DFT (PBE) gives Sr₂Pt₅Zn₅ (Amm2) (with the lattice vectors of Sr₂Pt₅Cd₅) a density of states within about 0.4 eV of the Fermi energy of 0.388 states/eV per atom.

DFT (r2SCAN) predicts that a two-dimensional crystal of Mo₃Se₅S (remark: doubtful) has an electron affinity (EA) of 4.17 eV.

GW (G0W0 from PBE) gives Cs₂LiGaH₄F₂ (C2/m) a theoretical E_gap of 4.80 eV.

CHGNet 0.3.0 (machine-learned potential) gives TaBi₂VO₁₀ (Amm2) a minimum optical phonon frequency ω_min at the Γ point (imaginary modes negative) of -244.8 cm⁻¹.

DFT (PBEsol) predicts that L11 CoPt (uniaxial [0001] strain of -4.5%, laterally clamped) has a density of states within about 0.2 eV of the Fermi energy of 1.067 states/eV per atom, a mean carrier speed at the Fermi energy of 3.894 10⁵ m/s, a spin polarization near the Fermi level of -60.40 %, a maximum atom-resolved spin moment of 1.782 μB and a σ (uniaxial, tension positive) of -23.55 GPa. Experiment gives unstrained CoPt (CuAuI type, P4/mmm) an ordered moment of 1.6 μB (for Co, ordered).

DFT (PBE) predicts that Ca2SnTeO6 (C2/m) (+1.5% biaxial strain in the (001) plane, other dimensions held) has an average nearest-neighbor distance of 2.177 Å, a shortest Sn–neighbor distance in the first coordination shell of 2.115 Å and a longest Sn bond length in the first coordination shell of 2.150 Å.

PBE+D3(BJ) gives cubic cesium silver indium chloride an enthalpy of formation of -1.68 eV atom⁻¹.

DFT (PBEsol) predicts that Ba₂LaNbO₆ (C2/m) (-2% equibiaxial strain in (100)) has a cell volume per atom of 15.5 A^3/atom. Experimentally, unstrained Ba2LaNbO6 (C2/m) has a volume of 15.61 Å³/atom (300 K, diffraction).

DFT-LDA gives VW₂MoSi₈ (P2/m) a cell volume per atom of 13.0 A^3/atom.

SevenNet-l3i5 (machine-learned potential) predicts that GaAl₂B₂N₅ (Cm) (+1% [001] uniaxial strain) has a strain energy E_s of 0.786 meV atom⁻¹ and a σ (uniaxial, tension positive) of 2.885 GPa.

DFT (r2SCAN) predicts that Mg₃Au (P6₃/mmc) (remark: doubtful) has a density of states within about 0.2 eV of the Fermi energy of 0.286 states/eV per atom.

HSE06@PBE predicts that CsKH₂F₄ (I422) (ε_biax = +2.4% in the (001) plane, all other strains zero) has a theoretical E_gap of 8.59 eV.

DFT (PBE) predicts that TaW2CN2 (P3m1) (at 2 GPa) has a density of states within about 0.4 eV of the Fermi energy of 0.500 states/eV per atom.

PBE+U predicts that Gd₃BWO₉ (P6₃) has a maximum atom-resolved spin moment of 6.840 μB. Measurements on Gd3BWO9 (P63) find an ordered moment of 7 μB (for Gd, 0.4 K, SQUID magnetometry).

HSE06@PBE gives InGa2Al3N6 (Cm) a theoretical minimum vertical band gap of 3.064 eV.

GFN1-xTB (tight binding) gives Ge3Si7 (R3m) a cell volume per atom of 22.6 A^3/atom.

DFT (PBE) predicts that rock-salt PbTe (Fm-3m) has a theoretical E_gap of 0.83 eV. Experimentally, it has a band gap of 0.3 eV (approximate).

rev-vdW-DF2 predicts that SnPbBr₄ (P2/m) has a cell volume per atom of 34.9 A^3/atom.

rev-vdW-DF2 gives rock-salt SnSe (Fm-3m) (+1.5% biaxial strain in the (001) plane) a cell volume per atom of 28.1 A^3/atom. As measured, unstrained SnSe (Fm-3m) has a volume of 27.27 Å³/atom (diffraction).

DFT (r2SCAN) predicts that FeCoF₄ (Cmmm) has a maximum atom-resolved spin moment of 3.715 μB.

hybrid DFT (HSE06) predicts that Cd2HgSe3 (I-4m2) has a theoretical minimum vertical band gap of 0.623 eV.

DFT (PBEsol) gives MgLi₂ (Fd3̄m) (+2% equibiaxial strain in (001)) (remark: without LO-TO splitting) an ω_max(Γ) of 484 cm⁻¹.

PET-OMat-S (machine-learned potential) predicts that delta-tungsten carbide (-1.5% equibiaxial strain in (0001)) has a cell volume per atom of 10.3 A^3/atom. In the lab, unstrained WC (P-6m2) shows a volume of 10.38 Å³/atom (300 K, diffraction).

DFT (PBEsol) predicts that α-magnesium sulfate (-0.75% [010] uniaxial strain) has a CBM effective mass of 0.50 mₑ.

DFT (r2SCAN) gives BaSb2O6 (P-31m) a theoretical E_gap of 3.78 eV.

DFT (PBEsol) predicts that LuGaO₃ (P3m1) (-3.6% equibiaxial strain in (0001)) has a strain energy E_s of 31.20 meV atom⁻¹ and a ⟨σ_∥⟩ (tension positive) of -11.88 GPa.

optB88-vdW predicts that Sc₄In₃N₇ (C2/m) (-1% [010] uniaxial strain) has a CBM effective mass of 0.92 mₑ.

DFT (PBE) predicts that BaCaAl₇Ga (P2) has a shortest Ca–neighbor distance in the first coordination shell of 3.402 Å and a longest Ca bond length in the first coordination shell of 3.616 Å.

DFT (PBE) predicts that LiBiTi₂O₆ (Pmm2) (remark: doubtful) has a harmonic average of the effective mass of holes over crystal directions of 1.739 mₑ.

PET-OMAD-S (machine-learned potential) gives AgLiClBr (P3m1) (+3% biaxial strain in the (10-10) plane, other dimensions held) a strain energy E_s of 7.124 meV atom⁻¹ and a ⟨σ_∥⟩ (tension positive) of 1.451 GPa.

DFT (r2SCAN) gives ZrTi₆PtSi₈ (Pm) (at 7.5 gigapascals) an a of 4.961 Å, a unit-cell edge length b of 3.648 Å, a unit-cell parameter c of 12.79 Å, a crystal density of 5.726 g/cm³, an average nearest-neighbor distance of 2.459 Å and a shortest Pt–neighbor distance in the first coordination shell of 2.451 Å.

DFT-LDA gives Mg₂ScPO₂ (I4/mmm) a density of states within about 0.2 eV of the Fermi energy of 0.020 states/eV per atom.